| compound | space group | system | method | remark | result | measured |
|---|---|---|---|---|---|---|
| alpha-NiS | P63/mmc | - | BEEF-vdW | - | isotropic shear modulus 28.8 GPa; isotropic Young's modulus 79.0 GPa; isotropic Poisson's ratio 0.370; elastic constant C11 157 GPa; elastic constant C12 84.7 GPa; elastic constant C13 65.4 GPa | - |
| monoclinic Na7Co2O6 | C2/c, no. 15 | - | vdW-DF3-opt2 | - | formation energy -1.37 eV/atom | - |
| L21 Ru2TiGe | - | - | optB88-vdW | - | lattice constant a 6.078 Å | a = 6.034 Å (polycrystal, 300 K, powder X-ray diffraction) |
| inverse spinel NiFe2O4 | Imma | - | PBE+D3 | D3 may have made this false; the same as without the splitting, since it is a metal in PBE+D3 | highest phonon at Γ with LO-TO splitting 614 cm⁻¹ | - |
| tetragonal TlAgTe2 | I-4m2, no. 119 | - | optB88-vdW | - | formation energy -0.03 eV/atom | formation enthalpy = -71.51 kJ/mol (298 K, EMF) |
| monoclinic As2Te3 | - | - | LAK | - | lattice constant a 15.467 Å; lattice constant b 4.080 Å; lattice constant c 10.736 Å; cell angle β 92.94 degrees | a = 14.4 Å (300 K, on the paper's own axes) |
| orthorhombic Eu3In2P4 | Pnnm, no. 58 | - | HSE06+D3 | - | spin moment of Eu 6.88 μB | - |
| natrotantite (Na2Ta4O11) | - | - | r2SCAN, corrected for spin-orbit coupling | - | formation energy -2.99 eV/atom | - |
| K3Ta2AsS11 | Cc | on the r2SCAN structure | r2SCAN0 | - | calculated band gap 3.65 eV | optical gap = 2.21 eV (powder, electronic absorption spectroscopy) |
| delta′-LiAl3 | Pm-3m | - | rVV10 | - | bulk modulus 64 GPa | - |
| rock-salt LaSe | - | structure relaxed with r2SCAN+rVV10 | RPA | - | formation energy -2.11 eV/atom | formation enthalpy = -405 kJ/mol (cubic, 298 K) |
| cubic AlN | F-43m, no. 216 | - | vdW-DF2 | - | lattice constant a 4.440 Å | a = 4.365 Å (zincblende (B3), X-ray powder diffraction) |
| tetragonal ThOTe | P4/nmm, no. 129 | - | MS2 | - | formation energy -2.68 eV/atom | - |
| monoclinic La2O2(SO4) | C2/c, no. 15 | - | vdW-DF-cx | - | lattice constant a 14.322 Å; lattice constant b 4.266 Å; lattice constant c 8.342 Å; cell angle β 107.05 degrees | a = 14.362, b = 4.288, c = 8.391 Å (single crystal, single-crystal diffraction, on the paper's own axes) |
| tetragonal Mn7SiO12 | I41/acd, no. 142 | - | r²SCAN | - | elastic constant C33 316 GPa; elastic constant C44 78.0 GPa; elastic constant C66 48.1 GPa | - |
| orthorhombic Rh2Si | Pnma, no. 62 | - | r2SCAN+D3 | - | spin moment of Rh 0.00 μB | - |
| orthorhombic SiSe2 | Ibam | - | r2SCANh | - | calculated band gap 2.97 eV | SiSe2 (phase not stated): band gap = 2.4 eV |
| B1 CaSe | - | - | revPBE | - | TO phonon at Γ 159 cm⁻¹ | zone-centre TO phonon = 168 cm⁻¹ |
| K2NiF4-type Ba2ZrS4 | - | - | HSEsol | - | calculated band gap 1.25 eV | - |
| orthorhombic perovskite SrZrO3 | Pnma, no. 62 | - | r2SCAN0 | - | calculated band gap 6.51 eV | - |
| orthorhombic Ag2VI3O11 | Pbca, no. 61 | - | r²SCAN | - | lattice constant a 7.107 Å; lattice constant b 35.039 Å; lattice constant c 7.841 Å | - |
| alpha-MoO3 | - | - | GGA-PBE | it relaxed far from the starting structure | calculated least direct gap 2.80 eV | MoO3 (orthorhombic alpha-MoO3, Pnma): smallest direct gap = 3.2 eV (nanostructure, diffuse reflectance spectroscopy) |
| LiYbW2O8 | P2/c | - | BLYP | - | volume 12.9 Å³/atom | volume = 11.82 Å³/atom (diffraction) |
| rock-salt VN | Fm-3m | - | revPBE | - | formation energy -0.82 eV/atom | formation enthalpy = -218 kJ/mol, or -1.13 eV/atom (face centred cubic) |